DFT results

VSe (space group Cmcm), +1.5% uniaxial strain along [010]
functional: GGA-PBEsol
net magnetic moment μ: 0.00 Bohr magnetons per atom

VTe2 (space group P63mc), +1.5% biaxial strain in the (0001) plane
functional: BEEF-vdW
remark: doubtful
net magnetic moment μ: 0.40 Bohr magnetons per atom

intermetallic RhCo2Ni8 (space group C2/m), under biaxial strain of -1.6% in the (010) plane
functional: r²SCAN
net magnetic moment μ: 0.93 Bohr magnetons per atom

intermetallic IrCo4Ag (space group P3m1)
functional: HISS
net magnetic moment μ: 1.47 Bohr magnetons per atom

intermetallic RuAl3Co2 (space group P3m1)
functional: DFT-LDA
net magnetic moment μ: 0.50 Bohr magnetons per atom

rubidium manganese bromide (Rb2MnBr4) (space group I4/mmm)
functional: r²SCAN+rVV10
remark: not the ground state
net magnetic moment μ: 0.71 Bohr magnetons per atom

intermetallic CoSn (space group Pm-3m), same cell size and shape as CoAl
functional: vdW-DF-cx
remark: doubtful
net magnetic moment μ: 0.00 Bohr magnetons per atom

intermetallic IrPd3Ni (space group Cm)
functional: mBEEF
net magnetic moment μ: 0.35 Bohr magnetons per atom

Pb4MnSe2Te3 (space group I4mm), under biaxial strain of +2.4% in the (001) plane
functional: r²SCAN+rVV10
remark: not the ground state
net magnetic moment μ: 0.50 Bohr magnetons per atom

intermetallic CoNi2Al (space group P4/mmm), same cell size and shape as CoNi2Ga
functional: AM05
net magnetic moment μ: 0.41 Bohr magnetons per atom

intermetallic MoCo2Al (space group Fm-3m), uudd state
functional: WC
net magnetic moment μ: 0.00 Bohr magnetons per atom

Ta2ReS4Se2 (space group P3m1)
functional: rev-vdW-DF2
net magnetic moment μ: 0.05 Bohr magnetons per atom

NpSn3 (space group P4/mmm), +1.5% biaxial strain in the (100) plane
functional: r²SCAN
net magnetic moment μ: 0.00 Bohr magnetons per atom

VSnS3Se (space group Ima2), under biaxial strain of +2% in the (001) plane
functional: HSE03
remark: doubtful: the cells may be in different spin or electronic states, so their differences needn't come from the stated change
net magnetic moment μ: 0.23 Bohr magnetons per atom

FeGe2 (iron digermanide) (space group P4/mmm), ferromagnetic (100) sheets with alternating magnetization
functional: MS0
net magnetic moment μ: 0.00 Bohr magnetons per atom

rutile vanadium(IV) oxide
functional: MS-B86bl
net magnetic moment μ: 0.33 Bohr magnetons per atom

half-Heusler URhSb
functional: HSE
net magnetic moment μ: 0.67 Bohr magnetons per atom

La3NdTe4Cl4 (space group Fmm2)
functional: HSE
net magnetic moment μ: 0.25 Bohr magnetons per atom

CrBrI2 (space group Amm2)
functional: r²SCAN+rVV10
remark: not the ground state
net magnetic moment μ: 0.75 Bohr magnetons per atom

molybdenum cobalt silicide (MoCo3Si2) (space group P4/mmm), same cell size and shape as MoRu3Si2
functional: PBEsol+SOC
net magnetic moment μ: 0.36 Bohr magnetons per atom

intermetallic Hf4Fe3Rh (space group P4/mmm)
functional: PBEsol+SOC
net magnetic moment μ: 0.10 Bohr magnetons per atom

strontium rhodium silver fluoride (SrRhAg2F8) (space group I-4m2), under 8 GPa
functional: HSE
net magnetic moment μ: 0.08 Bohr magnetons per atom

Mg6MnO8 (space group Fm-3m), +1% uniaxial strain along [001]
functional: PBEsol+SOC
net magnetic moment μ: 0.20 Bohr magnetons per atom

lanthanum nickel tantalum oxide (LaNi2TaO6) (space group R3)
functional: PBEsol+U
net magnetic moment μ: 0.00 Bohr magnetons per atom

intermetallic La2Fe17 (space group R-3m)
functional: HSE
net magnetic moment μ: 2.36 Bohr magnetons per atom

NbCo3Si2 (space group P4/mmm), on the lattice of NbCo3Al2
functional: WC
net magnetic moment μ: 0.17 Bohr magnetons per atom

intermetallic MnFeCo2Ni6 (space group P21/m)
functional: HSE
net magnetic moment μ: 1.52 Bohr magnetons per atom

NiGeF4 (space group C2/c), under 3 GPa
functional: r²SCAN
net magnetic moment μ: 0.33 Bohr magnetons per atom

HfVSe2Te2 (space group Cm)
functional: HSE06+D3(BJ)
net magnetic moment μ: 0.26 Bohr magnetons per atom

neptunium rhodium germanide (NpRh2Ge2) (space group I4/mmm)
functional: DFT-LDA
net magnetic moment μ: 0.81 Bohr magnetons per atom

intermetallic Hf2Co3Ni4 (space group C2/m)
functional: GGA-PBEsol
net magnetic moment μ: 0.30 Bohr magnetons per atom

intermetallic MnCo2Al (space group Fm-3m), under biaxial strain of -1.5% in the (001) plane
functional: DFT-LDA
net magnetic moment μ: 1.00 Bohr magnetons per atom
experimental value: MnCo2Al (Fm-3m): net moment = 1 μB/atom (at 4.2 K, by magnetometry, on a polycrystal)